Calculated properties

## tetragonal In₂Mg₆N (space group P4/mmm, tetragonal)
r2SCAN results
lattice parameter a: 4.385 angstrom
cell parameter along the c axis: 8.941 angstrom
D_calc: 3.762 g/cm^3
avg. NN distance rNN: 2.547 angstrom

## triclinic In₂YCsI₄Br₂ (space group P1, triclinic), uniaxial strain ∥ [001]: +2%
PBEsol results
remark: doubtful
lattice parameter a: 8.305 angstrom
b: 8.284 angstrom
distance from indium to the closest atom in its first coordination shell: 3.227 angstrom

## monoclinic SnGe₃STe₃ (space group Pm, monoclinic)
PBEsol results
lattice parameter a: 4.304 angstrom
b: 8.253 angstrom
cell parameter along the c axis: 5.907 angstrom
D_calc: 5.950 g/cm^3
avg. NN distance rNN: 2.707 angstrom
conventional unit cell angle β: 91.47 °

## orthorhombic HOF (space group P2₁2₁2₁, orthorhombic)
HSE06+D3 results
remark: doubtful: two programs disagree under rVV10
lattice parameter a: 4.150 angstrom
cell parameter along the c axis: 6.051 angstrom

## ZnGeN2 (space group I-42d)
r2SCAN results
lattice parameter a: 4.557 angstrom
cell parameter along the c axis: 8.755 angstrom
D_calc: 6.065 g/cm^3
avg. NN distance rNN: 1.908 angstrom
distance from nitrogen to the closest atom in its first coordination shell: 1.866 angstrom
longest center-to-vertex distance in the N coordination polyhedron: 2.037 angstrom

## Cs2Na2Mg4As3P (space group I4mm), at 8 GPa
r2SCAN results
lattice parameter a: 6.015 angstrom
cell parameter along the c axis: 15.30 angstrom
D_calc: 3.987 g/cm^3
avg. NN distance rNN: 2.771 angstrom
distance from sodium to the closest atom in its first coordination shell: 3.154 angstrom
longest center-to-vertex distance in the Na coordination polyhedron: 3.248 angstrom

## rhombohedral Al₂InScN₄ (space group R-3m, rhombohedral), at 2.5 gigapascals
r2SCAN results
lattice parameter a: 3.047 angstrom
cell parameter along the c axis: 29.97 angstrom
D_calc: 5.578 g/cm^3
avg. NN distance rNN: 2.119 angstrom
distance from aluminum to the closest atom in its first coordination shell: 2.076 angstrom
longest center-to-vertex distance in the Al coordination polyhedron: 2.085 angstrom

## tetragonal Zn₂Pt₃V (space group P4/mmm, tetragonal)
r2SCAN results
lattice parameter a: 2.783 angstrom
cell parameter along the c axis: 10.95 angstrom
D_calc: 15.02 g/cm^3
avg. NN distance rNN: 2.667 angstrom

## monoclinic RuLu₂LiO₆ (space group P2₁/c, monoclinic), uniaxial strain ∥ [010]: -0.8%
HSE06 results
lattice parameter a: 5.203 angstrom
b: 5.525 angstrom
cell parameter along the c axis: 9.107 angstrom
D_calc: 8.404 g/cm^3
avg. NN distance rNN: 1.997 angstrom
distance from lutetium to the closest atom in its first coordination shell: 2.183 angstrom

## chalcopyrite MgSiAs₂, biaxially strained by +1.5% in the (001) plane
HSE06 results
lattice parameter a: 6.009 angstrom
cell parameter along the c axis: 10.46 angstrom
D_calc: 3.557 g/cm^3
avg. NN distance rNN: 2.432 angstrom
distance from magnesium to the closest atom in its first coordination shell: 2.641 angstrom
longest center-to-vertex distance in the Mg coordination polyhedron: 2.641 angstrom
experiment: unstrained MgSiAs2 (I-42d): a = 5.908, c = 10.6 Å

## monoclinic PNO (space group Cc, monoclinic)
HSE06 results
lattice parameter a: 6.619 angstrom
b: 6.626 angstrom
cell parameter along the c axis: 4.634 angstrom
D_calc: 2.642 g/cm^3
avg. NN distance rNN: 1.563 angstrom
conventional unit cell angle β: 131.0 °

## tetragonal B₂NP (space group P-4m2, tetragonal), biaxially strained by -1.5% in the (110) plane
r2SCAN results
lattice parameter a: 2.892 angstrom
cell parameter along the c axis: 8.041 angstrom
D_calc: 3.290 g/cm^3
avg. NN distance rNN: 1.737 angstrom
distance from boron to the closest atom in its first coordination shell: 1.662 angstrom
longest center-to-vertex distance in the B coordination polyhedron: 1.874 angstrom

## monoclinic Ag₂Au₃ (space group C2/m, monoclinic)
r2SCAN results
lattice parameter a: 9.627 angstrom
b: 2.912 angstrom
cell parameter along the c axis: 7.127 angstrom
D_calc: 15.38 g/cm^3
avg. NN distance rNN: 2.895 angstrom
conventional unit cell angle β: 119.3 °

## tetragonal PbBa₄O₅ (space group I4, tetragonal)
r2SCAN results
lattice parameter a: 8.592 angstrom
cell parameter along the c axis: 5.590 angstrom
D_calc: 6.732 g/cm^3
avg. NN distance rNN: 2.587 angstrom
distance from lead to the closest atom in its first coordination shell: 2.150 angstrom
longest center-to-vertex distance in the Pb coordination polyhedron: 2.150 angstrom

## GaAlN2 (space group Cm)
r2SCAN results
lattice parameter a: 11.55 angstrom
b: 3.146 angstrom
cell parameter along the c axis: 5.445 angstrom
D_calc: 4.746 g/cm^3
avg. NN distance rNN: 1.902 angstrom
conventional unit cell angle β: 118.1 °

## trirutile Bi₂MgO₆, biaxially strained by -1% in the (001) plane
r2SCAN results
lattice parameter a: 4.794 angstrom
cell parameter along the c axis: 9.832 angstrom
D_calc: 7.910 g/cm^3
avg. NN distance rNN: 2.075 angstrom
distance from oxygen to the closest atom in its first coordination shell: 2.052 angstrom
longest center-to-vertex distance in the O coordination polyhedron: 2.112 angstrom
experiment: unstrained Bi2MgO6 (trirutile, P42/mnm): a = 4.826, c = 9.719 Å (X-ray diffraction)